Computed values

Q: What does PBE+D3(BJ) give for the (0001) facet of epsilon-In2S3 (8.8 Å thick layer)?
A: The calculated bandgap energy is 1.83 eV.
As measured, bulk In2S3 (β, I41/amd) has a band gap of 2.1 eV (indirect).

Task: estimate the HSE06@PBE result for a neutral Sb_Bi center (next to 4 Se and 2 Te) in BiSbSeTe2 (P1) (cell size N_atoms = 30).
Answer: calculated max. energy gap near E_F 0.321 eV and calculated ε(lowest unoccupied) − ε(highest occupied) 0.321 eV

Task: estimate the WC result for the (010) facet of Ga3Al2P4As (Cm) (7.8 Å thick layer) (remark: doubtful: it includes the strain energy of another functional's geometry).
Answer: E_surf 0.86 J/m2

Q: What does HSE06@PBE give for Zn3SSeTe (P3m1)?
A: The calculated max. energy gap near E_F is 1.118 eV and the calculated ε(lowest unoccupied) − ε(highest occupied) is 1.118 eV.

Task: estimate the r2SCAN result for the (110) facet of LuNaSSe (I4_1md) (11.9 Å thick layer).
Answer: electron affinity χ 2.62 eV

Q: What does r2SCAN give for a neutral In-on-As antisite in In3P2As (Pmm2) (24-atom cell) (remark: doubtful: the moment doesn't fit the electron count, so bands are partly filled on this k-mesh)?
A: The total spin moment per cell is 0.783 μ_B and the maximum local spin moment is 0.122 μ_B.

Q: What does PBE give for Nb2GaC MAX phase (P63/mmc)?
A: The lattice parameter along the a axis is 3.142 Å and the unit-cell parameter c is 13.61 Å.
In experiments on Nb2GaC (P63/mmc), a = 3.13, c = 13.56 Å.

Task: estimate the revTPSS result for As substituting for Te in Li2Cu2SeTe (P4mm) (1 in 4) (remark: doubtful: it includes the strain energy of another functional's geometry).
Answer: substitution energy E_sub 0.29 eV

Task: estimate the PET-MAD-S 1.6 (machine-learned potential) result for a neutral Te vacancy (next to 3 Nb) in NbWTe4 (P-6m2) (24-atom cell, from the pure elements) (remark: doubtful: it includes the strain energy of another functional's geometry).
Answer: formation energy E_f 2.20 eV

Q: What does r²SCAN+rVV10+SOC give for the (110) facet of NaAuPb (Fmmm) (9.8 Å thick layer)?
A: The calculated bandgap energy is 0.00 eV.

Task: estimate the PBE result for the (100) surface of MnCoB2 (Pmn21) (9.1 Å film).
Answer: electronic DOS in a window of about ±0.2 eV centered on the Fermi energy 0.518 states/eV per atom, spin polarization P close to the Fermi level -46.78 % and maximum local spin moment 2.648 μ_B

Task: estimate the SevenNet-l3i5 (machine-learned potential) result for the (11-20) facet of 1T-PtTe2 (10.1 Å thick layer).
Answer: E_surf 0.60 J/m2

Task: estimate the PBEsol result for a neutral Vac_As center in Ga2NAs (P3m1) (36-atom cell, chemical potentials of the pure elements).
Answer: formation energy E_f 0.22 eV

Task: estimate the PBE result for a Si_N center in a sheet of BN (on 1 of 16 sublattice sites) (remark: doubtful: it includes the strain energy of another functional's geometry).
Answer: substitution energy E_sub 7.57 eV

Q: What does MACE-MPA-0 (machine-learned potential) give for the (110) facet of zinc blende Sn0.5Ge0.5 (H-capped slab of thickness 11.0 Å)?
A: The surface energy γ relative to the bulk crystal and gas-phase H2 is 0.376 J/m2.

Task: estimate the PBEsol result for BaPb3 (Pm-3m).
Answer: calculated bandgap energy 0.00 eV
In the lab, BaPb3 (R-3m) shows a band gap of 0 eV (a metal, no gap).

Q: What does MACE-MPA-0 (machine-learned potential) give for a Zn_In center in Cu2GaInO4 (P-3m1) (on 1 of 4 sublattice sites)?
A: The substitution energy E_sub is 0.43 eV.

Q: What does PW91 give for an In_Sn center in ilmenite MgSnO3 (on 1 of 8 sublattice sites)?
A: The total spin moment per cell is 0.998 μ_B and the maximum local spin moment is 0.095 μ_B.

Q: What does r2SCAN give for the (001) surface of GaNbO4 (C2/m) (6.3 Å film)?
A: The electron affinity χ is 2.97 eV.

Q: What does PW91 give for the (001) surface of monoclinic HfO2 (P21/c) (7.8 Å film) (remark: doubtful: it includes the strain energy of another functional's geometry)?
A: The E_surf is 1.37 J/m2.

Task: estimate the vdW-DF-cx result for a (001) film of MoPt (about 10 Å thick ({10-10} on the underlying hexagonal axes), with Ge for the outermost Pt).
Answer: calculated bandgap energy 0.00 eV

Q: What does PBE+D3(BJ) give for AlIn2Ga3As6 (P31m)?
A: The formation energy referenced to the P3m1 phases of InGaAs2 and AlGaAs2 is -4.906 meV/atom.

Q: What does r2SCAN give for the (100) facet of rutile (TiO2) (13.9 Å thick layer)?
A: The electron affinity χ is 5.40 eV.
Experiment gives TiO2 (rutile, P42/mnm) an electron affinity of 4 eV.

Q: What does PBEsol give for a thin film exposing the (10-10) face of PdTe2 (approximately 10 Å thick, with S on the outermost Te sites)?
A: The mean nearest-neighbour (NN) spacing is 2.549 Å, the vertical height h between the lowest and highest atoms is 8.154 Å and the distance from a substituted site to the nearest host atom in the film is 2.451 Å.

Q: What does MS2 give for a 2D sheet of GeBiSbTe4 (R3m) (2-layer slab) (remark: doubtful)?
A: The electron affinity χ is 4.20 eV.

Q: What does PBE give for BeSnP2 (I-42d)?
A: The heat of formation is -0.24 eV/atom.

Q: What does PET-MAD-S 1.6 (machine-learned potential) give for a neutral Pt vacancy (site 1 of 2) in Pt4CuAl10 (I4/mmm) (30-atom cell, from the pure elements)?
A: The formation energy E_f is 3.91 eV.

Q: What does rev-vdW-DF2 give for a 2D sheet of CdCl2-type NiI2 (3-layer slab) (remark: not the ground state)?
A: The mean nearest-neighbour (NN) spacing is 2.721 Å, the vertical height h between the lowest and highest atoms is 16.11 Å and the mean interlayer d-spacing is 6.539 Å.

Q: What does rSCAN give for a Mn_In center (site 1 of 2) in In2Ga2Se3Te (P3m1) (on 1 of 8 sublattice sites) (remark: doubtful: it includes the strain energy of another functional's geometry)?
A: The substitution energy E_sub is 0.55 eV.

Q: What does PBE give for W?
A: The lattice parameter along the a axis is 3.186 Å, the density ρ is 18.88 g/cc, the mean nearest-neighbour (NN) spacing is 2.759 Å and the minimum interatomic distance is 2.759 Å.
Experimentally, W (Im-3m) has a = 3.158 Å (bcc, 298 K) and a density of 19.3 g/cm³ (bcc, wire).

Q: What does PBEsol give for the (311) surface of PdAl2 (Fm-3m) (7.1 Å film)?
A: The calculated bandgap energy is 0.00 eV.

Q: What does HSE06@PBE give for GeCSi4 (P-1)?
A: The calculated bandgap energy is 1.05 eV.